## Al3Cu3NbTa [P4mm], under biaxial strain of -3% in the (001) plane
HSE06 results
remark: without LO-TO splitting
highest zone-center phonon frequency: 388 cm⁻¹

## GaInN2 [R-3m], under biaxial strain of -0.8% in the (10-10) plane
PBEsol results
remark: without LO-TO splitting
highest zone-center phonon frequency: 574 cm⁻¹

## CdPb4STe4 [R-3m], under biaxial strain of +0.8% in the (0001) plane
PET-OMAD-S (machine-learned potential) results
remark: without LO-TO splitting
highest zone-center phonon frequency: 176 cm⁻¹

## BiHgOS [C2]
r2SCAN results
remark: without LO-TO splitting
highest zone-center phonon frequency: 487 cm⁻¹

## As2CsMg4P [P4/mmm], pressure: 4.5 GPa
r²SCAN+D3(BJ) results
remark: without LO-TO splitting
highest zone-center phonon frequency: 352 cm⁻¹

## Ag5Sn [R32], +2.4% biaxial strain in the (10-10) plane
PBEsol results
remark: without LO-TO splitting
highest zone-center phonon frequency: 149 cm⁻¹

## AgCl4In [I-4], pressure: 1.5 GPa
PBEsol results
remark: without LO-TO splitting
highest zone-center phonon frequency: 315 cm⁻¹

## NP3Pt2 [P21], under uniaxial strain of -4.5% in the [010] direction
PBEsol results
remark: without LO-TO splitting
highest zone-center phonon frequency: 713 cm⁻¹

## P2ScTiV2 [I4mm], with the lattice vectors of ScZrV2P2
PET-OMAD-S (machine-learned potential) results
remark: without LO-TO splitting
highest zone-center phonon frequency: 352 cm⁻¹

## IKMgTe [P3m1]
r2SCAN results
remark: without LO-TO splitting
highest zone-center phonon frequency: 272 cm⁻¹

## delafossite copper indium oxide, strained +3.6% in shear between [0001] and [1-100]
HSE06 results
remark: without LO-TO splitting
highest zone-center phonon frequency: 674 cm⁻¹
experiment: unstrained CuInO2 (3-layer polytype, R-3m): highest zone-centre phonon = 678 cm⁻¹ (powder, Raman)

## Mg2HgZn3S6 [P3m1]
SevenNet-l3i5 (machine-learned potential) results
remark: without LO-TO splitting
highest zone-center phonon frequency: 380 cm⁻¹

## MgCdSe2 [P21/m]
PBEsol results
remark: without LO-TO splitting
highest zone-center phonon frequency: 311 cm⁻¹

## CdS2Te3Zn4 [R3m], under biaxial strain of -1.6% in the (10-10) plane
PBEsol results
remark: without LO-TO splitting
highest zone-center phonon frequency: 327 cm⁻¹

## Ca3PbSn2Te6 [C2/m], +1% biaxial strain parallel to (001), zero out-of-plane strain
PET-OMAD-S (machine-learned potential) results
remark: without LO-TO splitting
highest zone-center phonon frequency: 160 cm⁻¹

## Ga3InP4 [Pm], pressure: 6 GPa
HSE06 results
remark: without LO-TO splitting
highest zone-center phonon frequency: 419 cm⁻¹

## CaSi2SrZn2 [P-3m1]
MACE-MPA-0 (machine-learned potential) results
remark: without LO-TO splitting
highest zone-center phonon frequency: 255 cm⁻¹

## Al2BaZn2 [I4/mmm]
PBEsol results
remark: without LO-TO splitting
highest zone-center phonon frequency: 226 cm⁻¹

## Co4NiPd3Si4 [I-42m], on the lattice of Pt4NiPd3Si4
PET-OMat-S (machine-learned potential) results
remark: without LO-TO splitting
highest zone-center phonon frequency: 368 cm⁻¹

## GaInSSe [P63mc], strained +0.75% in shear between [1-100] and [0001]
r²SCAN+D3(BJ) results
remark: without LO-TO splitting
highest zone-center phonon frequency: 312 cm⁻¹

## L11 PtCu [R-3m], at 9 GPa
rev-vdW-DF2 results
remark: without LO-TO splitting
highest zone-center phonon frequency: 255 cm⁻¹

## MoS6SnW [Cm], +2% strain along [010], no Poisson relaxation
r²SCAN+D3(BJ) results
remark: without LO-TO splitting
highest zone-center phonon frequency: 425 cm⁻¹

## Lu4Se3O4 [Amm2]
MACE-MPA-0 (machine-learned potential) results
remark: without LO-TO splitting
highest zone-center phonon frequency: 437 cm⁻¹

## YCoSi [P4/nmm]
HSE06 results
remark: doubtful: it relaxed to a cell whose proportions differ from the given one's by over 8%; without LO-TO splitting
highest zone-center phonon frequency: 318 cm⁻¹

## NiTi [P21/m], under uniaxial strain of +2% in the [100] direction
PBEsol results
remark: without LO-TO splitting
highest zone-center phonon frequency: 261 cm⁻¹

## Co2FeRuSc2Zr2 [I4mm], under biaxial strain of -1.2% in the (001) plane
PET-OMat-S (machine-learned potential) results
remark: without LO-TO splitting
highest zone-center phonon frequency: 297 cm⁻¹

## Cd2Mg2S3Se [Pmm2]
r2SCAN results
remark: without LO-TO splitting
highest zone-center phonon frequency: 372 cm⁻¹

## Ag2FO2Rh [P-3m1]
SevenNet-0 (machine-learned potential) results
remark: without LO-TO splitting
highest zone-center phonon frequency: 443 cm⁻¹

## SrCaIr4Ge4 [Cmmm], +1.5% biaxial strain in the (001) plane
HISS results
remark: without LO-TO splitting
highest zone-center phonon frequency: 258 cm⁻¹

## Se2TeZn3 [Imm2], under biaxial strain of +1.5% in the (001) plane
r2SCAN results
remark: without LO-TO splitting
highest zone-center phonon frequency: 211 cm⁻¹

## Cd4S2Se3Zn [R3m], +2% biaxial strain parallel to (0001), zero out-of-plane strain
PET-OMAD-S (machine-learned potential) results
remark: without LO-TO splitting
highest zone-center phonon frequency: 279 cm⁻¹

## AgLu2Zr2 [I4/mmm]
SevenNet-0 (machine-learned potential) results
remark: doubtful: it relaxed to a cell whose proportions differ from the given one's by over 8%; without LO-TO splitting
highest zone-center phonon frequency: 131 cm⁻¹